Compound  Theory  Volume [Å³ per atom]  experiment
body-centered cubic Sr  DFT (LDA)  47.6  Sr (Fm-3m): volume = 56.32 Å³/atom (diffraction)